| formula | space group | case | measured | method | remark | result |
|---|---|---|---|---|---|---|
| ordered Ge$_{1.5}$Si$_{1.5}$N$_{4}$ | P$\bar{6}$ | neutral point defect V$_{Si}$, 28 atoms/cell | - | HSEsol | doubtful: the moment doesn't fit the electron count, so bands are partly filled on this k-mesh | theoretical widest gap near the Fermi level 1.723 eV; theoretical gap between filled and empty levels 0.000 eV; net spin moment of the cell 3.251 μB; largest spin moment on one atom 0.790 μB |
| ordered Sc$_{0.8}$In$_{0.2}$N | R$\bar{3}$m | neutral point defect V$_{N}$ (site 1 of 3), 30-atom host supercell, chemical potentials taken from the elemental phases | - | DFT-LDA | doubtful: it includes the strain energy of another functional's geometry | formation energy 3.94 eV |
| KNaAg4S3 | Cm | - | - | r²SCAN | - | energy of mixing from K2Ag4S3 and Na2Ag4S3 in the C2/m structure 10.50 meV/atom |
| HfTiNbN$_{3}$ | Imm2 | - | - | GGA-PBEsol | - | formation energy -1.71 eV per atom |
| (010) InSc$_{2}$BN$_{4}$ surface | Cm | d$_{slab}$ = 3.4 Å | - | r²SCAN | doubtful: the cells may differ in a second way, such as a distortion that only some of them made, so their differences needn't come from the stated change | electron affinity 3.40 eV |
| FeNi$_{4}$ | Immm | - | - | PET-OMat-S (machine-learned potential) | without LO-TO splitting | highest zone-center phonon 269 cm⁻¹ |
| BaSrCuO2Br | R3m | (11-20) surface, 4.1 Å film | - | HSE | - | ionization energy 4.16 eV |
| SnPt$_{2}$S$_{6}$ | - | point defect Br$_{S}$ (next to 1 Pt and 2 Sn) in a sheet, 1 out of 18 | - | r²SCAN | - | net spin moment of the cell 1 μB; largest spin moment on one atom 0.395 μB |
| In6Te2Se3S | Cm | - | - | MACE-MPA-0+D3(BJ) (machine-learned potential) | - | shear modulus (Hill average) 12.59 GPa; Young's modulus (Hill average) 31.90 GPa |
| ZrS$_{3}$ | - | free-standing 2D crystal | - | r²SCAN | - | electron effective mass 0.56 electron masses |
| InGa$_{2}$Se$_{3}$ | Cm | - | - | rev-vdW-DF2 | - | electron effective mass 0.07 electron masses |
| (100) InGaAsSb surface | Pmm2 | d$_{slab}$ = 19.7 Å | - | HSEsol | - | electron affinity 4.27 eV |
| YSb | Immm | - | YSb (Fm-3m): volume = 29.28 Å³/atom (diffraction) | GGA-PBE | - | volume 29.9 Å³ per atom |
| (010) K$_{2}$Au$_{2}$GeSe$_{4}$ surface | Fddd | d$_{slab}$ = 14.0 Å | - | HSE06@PBE | - | theoretical band gap 2.22 eV |
| (10$\bar{1}$1) hR3-CaSi$_{2}$ surface | - | d$_{slab}$ = 12.9 Å | - | GGA-PBEsol | - | density of states within about 0.2 eV of the Fermi level 0.414 states/eV per atom |
| SrAu$_{2}$O$_{4}$ | I4$_{1}$/a | neutral point defect V$_{Sr}$, 28-atom host supercell, chemical potentials taken from the elemental phases | - | GGA-PBEsol | - | formation energy 9.12 eV |
| ordered Mg$_{0.5}$Zn$_{0.5}$O | R3m | - | Mg0.5Zn0.5O (alloy, P63mc): band gap = 4.5 eV (film) | HSE06@PBE | - | theoretical smallest direct gap 3.459 eV |
| Pb$_{6}$S$_{3}$SeTe$_{2}$ | P2/m | point defect Ag$_{Pb}$ (next to 4 S and 2 Te), 1 out of 12 | - | GGA-PBE | - | theoretical widest gap near the Fermi level 0.496 eV; theoretical gap between filled and empty levels 0.000 eV |
| SiGeO4 | F-43m | - | - | DFT-LDA | doubtful: it includes the strain energy of another functional's geometry | energy of mixing from SiO2 and GeO2 in the Fd-3m structure 6.897 meV/atom |
| ordered Si$_{0.5}$Ge$_{0.5}$ | Iba2 | - | - | Tersoff (force field) | - | volume 19.6 Å³ per atom |
| orthorhombic MgSiN2 | Pna21 | (010) surface, 13.0 Å film | - | GGA-PBE | - | ionization energy 5.47 eV |
| HfSnPtSe$_{6}$ | P3m1 | neutral point defect V$_{Se}$ (site 4 of 6), 36-atom host supercell, chemical potentials taken from the elemental phases | - | PBE+D3(BJ) | - | formation energy 3.89 eV |
| (010) TaVO$_{5}$ surface | P2$_{1}$/m | d$_{slab}$ = 9.3 Å | - | r²SCAN | - | electron affinity 5.21 eV |
| wurtzite AlN | P63mc | (10-10) surface, 5.4 Å film | AlN (P63mc): electron affinity = 1.9 eV | MS2 | - | electron affinity 2.99 eV |